DFT results

compound & space group & case & theory & remark & magnetic moment [μ_B/atom] & lab value \\
\hline
cubic Co$_2$SnZn & Fm$\bar{3}$m & biaxial ε$_∥$ = +0.8%, (110) plane & HSE06 & - & 0.8 & - \\
trigonal Al$_2$Mn$_3$Sn & P$\bar{3}$m1 & - & LDA & - & 0.7 & - \\
tetragonal Cd$_2$Ru & P4/mmm & - & LDA & - & 0.0 & - \\
tetragonal Fe$_2$MnTi$_3$ & P4/mmm & at 8 GPa & SCAN & - & 0.1 & - \\
trigonal Pt$_2$Se$_4$Te$_2$Ti & P$\bar{3}$m1 & [11$\bar{2}$0] axis strained by +2%, remaining dimensions unchanged & LDA & - & 0.0 & - \\
Co4Pd & C2/m & - & GGA-PBEsol & - & 1.4 & - \\
tetragonal Au$_5$Cr$_2$Pt & I4/mmm & - & rVV10 & - & 1.1 & - \\
CsCl-type MnRh & - & biaxial ε$_∥$ = +1.6%, (110) plane & HSE06 & - & 2.5 & - \\
Gd3ScO & Pm-3m & -1.2% biaxial strain in the (001) plane & r²SCAN & not the ground state & 4.9 & - \\
cubic Eu$_2$FeH$_6$ & Fm$\bar{3}$m & +1% biaxial strain in (001), no Poisson relaxation & r²SCAN & - & 1.6 & - \\
CuAl2-type iron digermanide & - & biaxial ε$_∥$ = +0.8%, (110) plane & LAK & - & 0.6 & - \\
rhombohedral NiPt & R$\bar{3}$m & fixed CuNi cell & optB86b-vdW & - & 0.4 & unstrained Ni0.5Pt0.5 (alloy, Fm-3m): saturation moment per atom = 0.22 μB (average moment per atom) \\
tetragonal Co$_2$Si$_2$Y & I4/mmm & fixed YAu$_2$Si$_2$ cell & PBEsol+SOC & - & 0.2 & - \\
hexagonal GeMn$_3$ & - & +2.4% biaxial strain in (0001), no Poisson relaxation & r2SCAN-L & - & 2.4 & unstrained GeMn3 (D0_22, I4/mmm): saturation moment per atom = 0.23 μB (298 K, composition Mn3.4Ge) \\
Sr2Li2CoO2S2 & I4/mmm & - & HSE06 & - & 0.3 & - \\
cubic BiMnRu$_2$ & Fm$\bar{3}$m & fixed MnRu$_2$Sb cell & OFR2 & - & 1.0 & - \\